Computed values

[DFT (PBEsol)] NaH2As3O9 (P-1, triclinic): volume = 12 Å³ per atom; vs expt.: volume 11.56 Å³/atom (diffraction)
[PET-OMat-S (machine-learned potential)] WCrO4 (P-421m, tetragonal), under biaxial strain of +3% in the (110) plane (remark: doubtful: it relaxed to a cell whose proportions differ from the given one's by over 8%): volume = 12 Å³ per atom
[PBE+D3(BJ)] AlB7N8 (Imm2): volume = 10 Å³ per atom
[PET-OMat-S (machine-learned potential)] ordered Hf0.5Zr0.5O2 (R-3m, rhombohedral), pressure: 8 GPa: volume = 11 Å³ per atom
[MACE-MPA-0 (machine-learned potential)] ordered Na0.5Li0.5CuSe (P4mm, tetragonal), +3% uniaxial deformation along [001]: energy relative to the unstrained cell = 0.845 meV/atom, uniaxial stress, positive in tension = 0.437 GPa
[rev-vdW-DF2] SiAsI (P3m1, trigonal): lattice constant a = 3.752 Å, lattice constant c = 6.269 Å, density = 4.995 g/cm³, mean distance to the nearest neighbour = 2.632 Å
[PET-OMat-S (machine-learned potential)] InS (P63/mmc, hexagonal), wurtzite input cell (remark: doubtful: it includes the strain energy of another functional's geometry): energy relative to the P63/mmc structure = 182.5 meV/atom
[DFT (PBE)] Ni3Ag (Fm-3m): magnetic moment = 0.4 μB per atom
[HSE06@PBE] CdZnGe2O6 (R3), on the lattice of CdZnSn2O6: calculated band gap = 2.4 eV
[DFT (PBE)] ordered Mg0.125Cd0.375Zn0.5O (P3m1, trigonal), +2.25% biaxial strain parallel to (0001), zero out-of-plane strain: mean in-plane stress, positive in tension = 4.639 GPa
[PBE0@PBE] ordered Sn0.5Ge0.5HfO3, 2D form: calculated smallest direct gap = 5.416 eV
[PET-OMat-S (machine-learned potential)] MnCoTe2S2 (Pm, monoclinic): volume = 18 Å³ per atom
[DFT (PBE)] Ca2SeSO6 (Pmn21, orthorhombic): lattice constant a = 8.450 Å, lattice constant b = 6.655 Å, lattice constant c = 5.206 Å, density = 3.258 g/cm³, mean distance to the nearest neighbour = 1.782 Å, shortest distance from Se to its first shell of neighbours = 1.722 Å
[DFT (PBE)] AlTaO4 (P-4m2, tetragonal), pressure: 4 GPa (remark: doubtful): hole mass (harmonic mean over directions) = 1.024 m_e
[PBE0] ScGaAl2N4 (P-42m), +2.25% shear strain between [001] and [100]: calculated smallest direct gap = 5.378 eV
[PET-OMAD-S (machine-learned potential)] GaB4P5 (Cm, monoclinic): bulk modulus = 141 GPa
[SCAN] BaSrMn2O6 (P-6m2), spins alternating (0001) planes (remark: doubtful: it includes the strain energy of another functional's geometry): energy relative to the ferromagnetic start = -148.2 meV per Mn atom
[DFT (PBEsol)] Sc3PbC (Pm-3m): formation energy = -0.8 eV per atom
[DFT (PBE)] PtTe2, 2D form: mean distance to the nearest neighbour = 2.716 Å, height between the outermost atoms = 2.797 Å, lattice constant a = 4.033 Å, mean distance from the Te site to its 3 nearest neighbours = 2.716 Å
[DFT (PBE)] ordered Ge0.2Si0.8 (R3m, rhombohedral), under biaxial strain of -1.5% in the (0001) plane: electron effective mass = 0.26 electron masses
[MACE-MPA-0 (machine-learned potential)] B1 ScS, under biaxial strain of -1% in the (001) plane: energy relative to the unstrained cell = 3.313 meV/atom, mean in-plane stress, positive in tension = -3.114 GPa
[DFT (PBE)] BaMnSb2 (I4/mmm, tetragonal): volume = 31 Å³ per atom; vs expt.: volume 31.22 Å³/atom (diffraction)
[HSE03] MgCd2Se3 (P21, monoclinic), +1% uniaxial deformation along [010]: calculated band gap = 2.0 eV
[PBE+U] CaAgCoF6 (P-31c, trigonal): lattice constant a = 5.684 Å, lattice constant c = 9.383 Å
[SCAN] delta-FeSe (remark: doubtful: it includes the strain energy of another functional's geometry): formation energy = -0.1 eV per atom; vs expt.: formation enthalpy -75 kJ/mol (NiAs type, 298 K)
[rev-vdW-DF2] TaReS4 (P-3m1, trigonal), pressure: 6 GPa: lattice constant a = 3.210 Å, lattice constant c = 22.70 Å, density = 8.124 g/cm³, mean distance to the nearest neighbour = 2.417 Å
[DFT (PBEsol)] Mn3Ni2AgP3 (Amm2, orthorhombic), under biaxial strain of -1.6% in the (001) plane: magnetic moment = 0.7 μB per atom
[DFT-LDA] Mg3Sb2 (P-3m1, trigonal): elastic constant C44 = 18.43 GPa, Poisson's ratio (Hill average) = 0.308, longitudinal speed of sound in a polycrystal = 4.265 km/s, transverse speed of sound in a polycrystal = 2.246 km/s, elastic Debye temperature = 254.6 K; vs expt.: longitudinal speed of sound 3.794 km/s (polycrystal, resonant ultrasound spectroscopy), transverse speed of sound 1.98 km/s, Debye temperature 241 K (single crystal, calorimetric, T^3 term of low-temperature heat capacity)
[r2SCAN meta-GGA] antiperovskite Cr3GaN (Pm-3m, cubic), -3.6% biaxial strain parallel to (001), zero out-of-plane strain: density of states within about 0.2 eV of the Fermi level = 0.832 states/eV per atom, energy relative to the unstrained cell = 64.71 meV/atom, mean in-plane stress, positive in tension = -28.95 GPa
[RPBE+D3] GaAl3O6 (R3): calculated smallest direct gap = 5.000 eV; vs expt.: GaAl3O6 (alloy, R-3c): band gap 7.88 eV (film, XPS energy-loss onset)
[DFT (PBEsol)] RuAl2 (I4/mmm, tetragonal), pressure: 20 GPa: lowest optical phonon at the zone centre (negative if imaginary) = 306.4 cm⁻¹
[rev-vdW-DF2] SnPb3Br8 (P-6m2, hexagonal): hole mass (harmonic mean over directions) = 1.747 m_e